Mo2Ga2C (space group P63/mmc), -0.8% uniaxial strain along [0001]; PBEsol+DMFT; largest lasting moment of a d shell in the paramagnet: 0.090 μB; largest instantaneous moment of a d shell: 1.738 μB; mass enhancement of the quasiparticles: 1.087
Cr1 Pd1 Se4 (space group P2/m), spins ferromagnetic; mBEEF; computed band gap: 0.0 eV
Ca1 P1 S3 (space group R-3), +1.5% uniaxial strain along [1-100]; rev-vdW-DF2; energy relative to the unstrained cell: 0.952 meV/atom; uniaxial stress, positive in tension: 0.875 GPa
Ga1 Pt3 Y4 (space group Pmm2), -2% biaxial strain in the (001) plane; PBEsol; density of states within about 0.2 eV of the Fermi level: 0.724 states/eV per atom; energy relative to the unstrained cell: 7.220 meV/atom; mean in-plane stress, positive in tension: -2.651 GPa
Ni5 Si1 (space group Cmmm), spins ferromagnetic; PBEsol+SOC; net moment: 0.1 μB per atom
calcite-type InBO3, -1% uniaxial strain along [1-100]; r2SCAN (remark: doubtful); hole mass (harmonic mean over directions): 1.505 m_e
B1 Cu2 In1 Se4 (space group Fmm2); PBEsol (remark: doubtful: it relaxed to a cell whose proportions differ from the given one's by over 8%); reflectance at 589 nm: 29.46 %; refractive index at 589 nm: 3.209; extinction coefficient at 589 nm: 0.694; refractive index at 193 nm: 2.084; extinction coefficient at 193 nm: 2.005
In8 N7 Sb1 (space group P-4m2); r2SCAN; density: 6.788 g/cm³; mean distance to the nearest neighbour: 2.215 Å; lattice constant a: 7.355 Å; lattice constant c: 5.148 Å; mean distance from the N site to its 4 nearest neighbours: 2.204 Å
S4 Se6 Sn3 Zr2 (space group P3m1); HSE06+D3(BJ); computed band gap: 1.0 eV
Ti3Si5C8 (space group P3m1), +1% biaxial strain in the (11-20) plane; HSE06; lattice constant a: 3.181 Å; lattice constant c: 21.03 Å; density: 3.453 g/cm³; mean distance to the nearest neighbour: 1.918 Å; shortest distance from Si to its first shell of neighbours: 1.876 Å; longest distance from Si to its first shell of neighbours: 1.936 Å
F3 Pd1 (space group R-3c), +3.6% biaxial strain in the (10-10) plane; r2SCAN; volume: 13 Å³ per atom [observed: unstrained F3 Pd1 (R-3c): volume = 12.78 Å³/atom (diffraction)]
Ge4 Hf2 Ni4 Si1 (space group Immm); AM05 (remark: doubtful: it includes the strain energy of another functional's geometry); energy of formation: -0.5 eV per atom
Ba1 Ca1 O6 Ti2 (space group Pmm2); vdW-DF-cx; computed band gap: 2.3 eV
SO3 (space group P-421c), at 1 GPa; r2SCAN+D3(BJ); lattice constant a: 9.080 Å; lattice constant c: 4.796 Å; density: 2.689 g/cm³; mean distance to the nearest neighbour: 1.454 Å; shortest distance from O to its first shell of neighbours: 1.397 Å; longest distance from O to its first shell of neighbours: 1.639 Å [observed: SO3 (γ, Pna21) at ambient pressure: density = 2.29 g/cm³]
Au1 Cu1 Fr1 K1 Te2 (space group P3m1); PBEsol; energy of formation: -0.5 eV per atom
HfZr2STe5 (space group Cm), +0.5% biaxial strain in the (001) plane; vdW-DF3-opt1; density of states within about 0.2 eV of the Fermi level: 0.237 states/eV per atom